Relaxed structures from a DFT study of anatase TiO2 (I41/amd) with Cl on 0.781% of the O sites (4.6×10²⁰ cm⁻³); periodic array of neutral dopants, at the undoped r2SCAN lattice

They can include metastable forms, forms that only their symmetry keeps from distorting, and reference structures, such as a clean host or a free molecule. Many lattices were held, and may come from another functional.

A doped cell (1 Cl, 127 O and 64 Ti atoms), relaxed in r2SCAN on the undoped crystal's lattice:
192
Lattice="-7.5551 -7.5551 9.58 -7.5551 7.5551 -9.58 7.5551 -7.5551 -9.58" pbc="T T T"
Ti -0.027 -0.916 -17.946
O 0.001 -1.003 -15.95
Ti -1.869 -0.912 -15.541
O -1.951 -2.833 -15.184
O 1.925 -2.833 -15.164
O -1.844 0.97 -15.124
O -1.887 -0.937 -13.572
Ti -1.901 -2.833 -13.195
Ti 1.864 -2.833 -13.189
Ti -1.895 0.96 -13.155
O -3.777 -2.833 -12.767
O -0.012 -2.833 -12.788
O -3.778 0.943 -12.76
O -5.665 -2.833 -11.189
O -1.891 -2.833 -11.198
O 1.879 -2.833 -11.209
O -5.668 0.953 -11.188
O -1.889 0.952 -11.165
O -5.68 4.722 -11.157
Ti -3.779 -6.61 -10.769
Ti 0.001 -6.608 -10.771
Ti -3.77 -2.833 -10.777
Ti -0.01 -2.833 -10.792
Ti -3.779 0.944 -10.769
O -3.781 -4.722 -10.372
O 0.003 -4.722 -10.376
O 3.792 -4.706 -10.419
O -3.781 -0.944 -10.372
O 0.003 -0.944 -10.376
O -3.784 2.834 -10.361
O -7.459 -6.586 -8.804
O -3.795 -6.608 -8.785
O 0.04 -6.606 -8.782
O 3.683 -6.476 -8.823
O -7.56 -2.833 -8.812
O -3.746 -2.833 -8.794
O -0.032 -2.833 -8.806
O -7.459 0.919 -8.804
O -3.795 0.942 -8.785
O -7.678 4.722 -8.75
Ti -3.792 -8.495 -8.379
Ti -0.012 -8.495 -8.381
Ti -7.545 -4.713 -8.392
Ti -3.772 -4.718 -8.386
Ti 0.006 -4.712 -8.385
Ti 3.786 -4.634 -8.368
Ti -7.545 -0.953 -8.392
Ti 0.006 -0.954 -8.385
Ti -3.772 -0.948 -8.386
Ti -7.582 2.805 -8.366
Ti -3.792 2.828 -8.379
Ti 3.732 -8.182 -8.302
O -5.677 -8.511 -7.97
O -1.885 -8.482 -7.982
O 1.907 -8.513 -7.973
O -5.657 -4.681 -7.976
O -1.883 -4.738 -7.98
O 1.891 -4.647 -7.968
O -5.657 -0.986 -7.976
O -1.883 -0.929 -7.98
O -5.677 2.845 -7.97
O 5.694 -8.16 -7.921
O -3.773 -8.486 -6.395
O 0.008 -8.508 -6.396
O 3.774 -8.377 -6.36
O -7.549 -4.704 -6.404
O -3.773 -4.728 -6.395
O 0.003 -4.713 -6.396
O 3.786 -4.716 -6.401
O -7.549 -0.962 -6.404
O 0.003 -0.953 -6.396
O -3.773 -0.938 -6.395
O -3.773 2.819 -6.395
O -7.554 2.891 -6.37
Ti -5.662 -8.504 -5.991
Ti -1.889 -8.496 -5.992
Ti 1.88 -8.499 -5.956
Ti -9.427 -4.714 -5.981
Ti -5.659 -4.722 -5.997
Ti -1.886 -4.722 -5.998
Ti 1.884 -4.714 -5.984
Ti -9.427 -0.952 -5.981
Ti -5.659 -0.944 -5.997
Ti -1.886 -0.944 -5.998
Ti -9.424 2.801 -5.961
Ti -5.662 2.838 -5.991
O -1.887 -10.388 -5.6
O 1.942 -10.388 -5.587
O -5.684 -6.609 -5.593
O -1.872 -6.608 -5.585
O 1.864 -6.597 -5.578
O -9.438 -2.833 -5.57
O -5.659 -2.833 -5.573
O -1.885 -2.833 -5.593
O 1.894 -2.833 -5.56
O -5.684 0.943 -5.593
O -1.872 0.942 -5.585
O -9.399 0.919 -5.544
O -5.678 -8.496 -4.003
O -1.882 -8.496 -4.008
O 1.886 -8.497 -3.997
O -9.457 -4.71 -3.984
O -5.669 -4.72 -4.002
O -1.888 -4.718 -4.006
O 1.899 -4.718 -3.989
O -9.457 -0.956 -3.984
O -5.669 -0.946 -4.002
O -1.888 -0.948 -4.006
O -9.442 2.826 -3.992
O -5.678 2.829 -4.003
Ti -1.867 -10.388 -3.617
Ti 1.901 -10.388 -3.587
Ti -5.693 -6.61 -3.608
Ti -1.866 -6.606 -3.604
Ti 1.893 -6.596 -3.591
Ti -9.46 -2.833 -3.572
Ti -5.706 -2.833 -3.608
Ti -1.844 -2.833 -3.609
Ti 1.895 -2.833 -3.575
Ti -9.45 0.929 -3.575
Ti -5.693 0.944 -3.608
Ti -1.866 0.94 -3.604
O -3.778 -10.388 -3.226
O 0.011 -10.388 -3.211
O -7.561 -6.6 -3.181
O -3.779 -6.607 -3.203
O 0.003 -6.605 -3.189
O -11.338 -2.833 -3.161
O -7.559 -2.833 -3.175
O -3.782 -2.833 -3.177
O 0.008 -2.833 -3.181
O -11.333 0.946 -3.18
O -7.561 0.934 -3.181
O -3.779 0.941 -3.203
O -1.88 -10.388 -1.643
O -5.67 -6.609 -1.623
O -1.89 -6.585 -1.608
O -9.445 -2.833 -1.587
O -5.666 -2.833 -1.589
O -1.886 -2.833 -1.636
O -13.223 0.936 -1.608
O -9.444 0.937 -1.585
O -5.67 0.943 -1.623
O -1.89 0.919 -1.609
Ti -3.776 -10.388 -1.292
Ti -3.782 -6.636 -1.272
Ti -3.789 -2.833 -1.294
Ti -3.782 0.969 -1.272
Ti 0.007 -14.162 -1.194
Ti -0.003 -10.388 -1.216
Ti -7.554 -6.614 -1.191
Ti 0.007 -6.615 -1.194
Ti -11.343 -2.833 -1.174
Ti -7.566 -2.833 -1.18
Ti -0.013 -2.833 -1.166
O -0.02 -12.275 -0.81
O -3.763 -8.515 -0.839
O -0.02 -8.501 -0.81
O -7.554 -4.722 -0.781
O -0.019 -4.719 -0.765
O -11.34 -0.945 -0.781
O -7.554 -0.945 -0.781
O -0.019 -0.947 -0.765
O -3.816 -4.719 -0.703
O -3.816 -0.947 -0.703
O -3.744 -10.388 0.742
O -3.872 -6.745 0.757
O -7.515 -6.615 0.798
O -11.326 -2.833 0.807
O -7.55 -2.833 0.803
Cl -3.147 -2.833 1.115
Ti -3.769 -8.587 1.212
Ti -7.567 -4.726 1.199
Ti -3.823 -5.039 1.277
O -1.883 -12.289 1.602
O -5.664 -8.575 1.612
O -1.883 -8.488 1.602
O -9.44 -4.739 1.598
O -5.648 -4.709 1.607
O -1.861 -5.062 1.659
O -3.769 -8.506 3.179
O -3.781 -4.844 3.22
O -7.547 -4.714 3.184
Ti -5.671 -8.508 3.596
Ti -9.444 -4.726 3.588
Ti -5.675 -4.722 3.624
O -5.691 -6.624 4.002
O -5.656 -8.504 5.591
O -9.437 -4.725 5.572
O -5.669 -4.724 5.583
Ti -5.662 -6.625 5.989
O -7.552 -6.616 6.391

A doped cell (1 Cl, 127 O and 64 Ti atoms), relaxed in r2SCAN on the undoped crystal's lattice:
192
Lattice="-7.5551 -7.5551 9.58 -7.5551 7.5551 -9.58 7.5551 -7.5551 -9.58" pbc="T T T"
Ti -0.011 -0.929 -17.954
O -0.002 -0.985 -15.962
Ti -1.875 -0.926 -15.541
O -1.971 -2.833 -15.191
O 1.913 -2.833 -15.177
O -1.836 0.97 -15.139
O -1.886 -0.941 -13.578
Ti -1.904 -2.833 -13.187
Ti 1.861 -2.833 -13.2
Ti -1.894 0.96 -13.164
O -3.778 -2.833 -12.77
O -0.015 -2.833 -12.798
O -3.778 0.94 -12.762
O -5.663 -2.833 -11.201
O -1.892 -2.833 -11.201
O 1.875 -2.833 -11.225
O -5.666 0.949 -11.177
O -1.889 0.949 -11.177
O -5.674 4.722 -11.156
Ti -3.778 -6.609 -10.77
Ti -0.004 -6.605 -10.771
Ti -3.778 -2.833 -10.778
Ti -0.005 -2.833 -10.799
Ti -3.778 0.943 -10.77
O -3.778 -4.722 -10.373
O 0.01 -4.72 -10.384
O 3.778 -4.696 -10.434
O -3.778 -0.945 -10.373
O 0.01 -0.946 -10.384
O -3.778 2.833 -10.362
O -7.528 -6.593 -8.792
O -3.778 -6.607 -8.786
O -0.028 -6.593 -8.792
O 3.778 -6.437 -8.838
O -7.538 -2.833 -8.814
O -3.778 -2.833 -8.796
O -0.017 -2.833 -8.814
O -7.528 0.926 -8.792
O -3.778 0.941 -8.786
O -7.65 4.722 -8.759
Ti -3.778 -8.494 -8.38
Ti 0.011 -8.484 -8.374
Ti -7.551 -4.71 -8.388
Ti -3.778 -4.718 -8.385
Ti -0.004 -4.71 -8.388
Ti 3.778 -4.615 -8.358
Ti -7.551 -0.956 -8.388
Ti -0.004 -0.956 -8.388
Ti -3.778 -0.948 -8.385
Ti -7.566 2.818 -8.374
Ti -3.778 2.828 -8.38
Ti 3.778 -8.12 -8.289
O -5.675 -8.5 -7.98
O -1.88 -8.5 -7.98
O -5.663 -4.707 -7.976
O -1.892 -4.707 -7.976
O 1.886 -4.681 -7.968
O -5.663 -0.959 -7.976
O -1.892 -0.959 -7.976
O -5.675 2.834 -7.98
O 1.886 -8.314 -7.946
O 5.669 -8.314 -7.946
O -3.778 -8.478 -6.398
O 0.002 -8.54 -6.382
O -7.55 -4.699 -6.399
O -3.778 -4.729 -6.395
O -0.005 -4.699 -6.399
O 3.778 -4.715 -6.396
O -7.55 -0.968 -6.399
O -0.005 -0.968 -6.399
O -3.778 -0.937 -6.395
O -3.778 2.811 -6.398
O -7.557 2.873 -6.382
O 3.778 -8.32 -6.345
Ti -5.664 -8.5 -5.994
Ti -1.891 -8.5 -5.994
Ti 1.875 -8.481 -5.961
Ti -9.428 -4.711 -5.979
Ti -5.662 -4.72 -5.994
Ti -1.893 -4.72 -5.994
Ti 1.873 -4.711 -5.979
Ti -9.428 -0.955 -5.979
Ti -5.662 -0.946 -5.994
Ti -1.893 -0.946 -5.994
Ti -9.43 2.814 -5.961
Ti -5.664 2.833 -5.994
O -1.913 -10.388 -5.597
O 1.971 -10.388 -5.611
O -5.688 -6.607 -5.591
O -1.867 -6.607 -5.591
O 1.836 -6.585 -5.559
O -9.441 -2.833 -5.558
O -5.656 -2.833 -5.573
O -1.9 -2.833 -5.573
O 1.886 -2.833 -5.558
O -9.391 0.919 -5.559
O -5.688 0.94 -5.591
O -1.867 0.94 -5.591
O -5.679 -8.496 -4.01
O -1.876 -8.496 -4.01
O 1.886 -8.496 -3.998
O -9.456 -4.713 -3.981
O -5.666 -4.719 -4
O -1.889 -4.719 -4
O 1.901 -4.713 -3.981
O -9.456 -0.954 -3.981
O -5.666 -0.947 -4
O -1.889 -0.947 -4
O -9.441 2.829 -3.998
O -5.679 2.829 -4.01
Ti -1.861 -10.388 -3.62
Ti 1.904 -10.388 -3.607
Ti -5.695 -6.608 -3.608
Ti -1.86 -6.608 -3.608
Ti 1.894 -6.595 -3.584
Ti -9.452 -2.833 -3.565
Ti -5.7 -2.833 -3.6
Ti -1.855 -2.833 -3.6
Ti 1.897 -2.833 -3.565
Ti -9.449 0.929 -3.584
Ti -5.695 0.942 -3.608
Ti -1.86 0.942 -3.608
O -3.778 -10.388 -3.239
O 0.015 -10.388 -3.218
O -7.561 -6.603 -3.185
O -3.778 -6.612 -3.211
O 0.006 -6.603 -3.185
O -11.333 -2.833 -3.157
O -7.554 -2.833 -3.168
O -3.778 -2.833 -3.16
O -0.001 -2.833 -3.168
O -11.333 0.948 -3.182
O -7.561 0.936 -3.185
O -3.778 0.946 -3.211
O -1.875 -10.388 -1.645
O -5.67 -6.6 -1.619
O -1.885 -6.6 -1.619
O -9.436 -2.833 -1.577
O -5.66 -2.833 -1.593
O -1.895 -2.833 -1.593
O -13.221 0.939 -1.597
O -9.444 0.939 -1.597
O -5.67 0.934 -1.619
O -1.885 0.934 -1.619
Ti -3.778 -10.388 -1.313
Ti -3.778 -6.647 -1.286
Ti -3.778 -2.833 -1.266
Ti -3.778 0.981 -1.286
Ti 0.004 -14.16 -1.191
Ti 0.005 -10.388 -1.219
Ti -7.559 -6.616 -1.191
Ti 0.004 -6.616 -1.191
Ti -11.333 -2.833 -1.173
Ti -7.549 -2.833 -1.167
Ti -0.006 -2.833 -1.167
O -3.778 -8.525 -0.854
O -0.01 -12.275 -0.804
O -0.01 -8.501 -0.804
O -7.551 -4.721 -0.772
O -0.004 -4.721 -0.772
O -11.333 -0.944 -0.782
O -7.551 -0.945 -0.772
O -0.004 -0.945 -0.772
O -3.778 -4.738 -0.689
O -3.778 -0.929 -0.689
O -3.778 -10.388 0.73
O -3.778 -6.784 0.742
O -7.583 -6.629 0.788
O -11.333 -2.833 0.807
O -7.46 -2.833 0.821
Ti -3.778 -8.606 1.222
Ti -7.544 -4.737 1.206
Cl -3.778 -2.833 1.215
Ti -3.778 -5.102 1.291
O -1.886 -12.236 1.612
O -5.669 -8.54 1.612
O -1.886 -8.54 1.612
O -5.669 -4.907 1.634
O -1.886 -4.907 1.634
O -9.435 -4.721 1.6
O -3.778 -8.506 3.184
O -3.778 -4.902 3.235
O -7.553 -4.682 3.198
Ti -5.682 -8.51 3.601
Ti -9.446 -4.722 3.586
Ti -5.68 -4.741 3.619
O -5.719 -6.636 4.021
O -5.654 -8.509 5.599
O -9.431 -4.726 5.57
O -5.669 -4.726 5.582
Ti -5.661 -6.626 5.996
O -7.549 -6.619 6.395
